Simulation summary

| Crystal | Space group | Theory | Average volume per atom [Å³ per atom] | expt. |
|---|---|---|---|---|
| cubic ordered Sr0.5Ca0.5Sc2O4 | F-43m, no. 216 | DFT (PBEsol) | 14 | - |
| zircon-type ScAsO4 | I41/amd | PET-OMAD-S (machine-learned potential) | 12 | - |
| BaSrTe2 | R-3m | DFT (PBEsol) | 39 | - |
| WC-type niobium(III) nitride | - | HSEsol | 10 | volume 10.44 Å³/atom (diffraction) |
| orthorhombic Sc3InO | Pmmm, no. 47 | MACE-MPA-0 (machine-learned potential) | 18 | - |
| orthorhombic In4AlN4As | Imm2, no. 44 | DFT (r2SCAN) | 17 | - |
| AuPbCl3 | Pm | DFT (PBEsol) | 31 | - |
| cubic RhPdCuAl | F-43m, no. 216 | DFT (r2SCAN) | 13 | - |
| orthorhombic Ti2NbAl3 | Cmmm, no. 65 | DFT (PBEsol) | 16 | - |
| BaPtNi | Imma | vdW-DF2 | 23 | - |
| trigonal Li2GaO2F | P-3m1, no. 164 | PET-OMAD-S (machine-learned potential) | 9 | - |
| monoclinic Rb2Pb2S3 | C2/m, no. 12 | r²SCAN+SOC | 33 | - |